Simulation summary

When MgCoAu (Amm2, No. 38) (under an applied pressure of 2.5 GPa) is calculated with DFT-r2SCAN, the density of states at the Fermi energy is 0.475 states/eV per atom, the spin polarization P close to the Fermi level is -35.21 % and the maximum atom-resolved spin moment is 1.895 μB.

When rhombohedral BiFeO3 (under an applied pressure of 7.5 GPa) is calculated with SevenNet-l3i5 (machine-learned potential), the volume per atom is 11.7 Å³/atom. Experimentally, BiFeO3 (R3c) at ambient pressure has a volume of 12.40 Å³/atom (10 K, diffraction).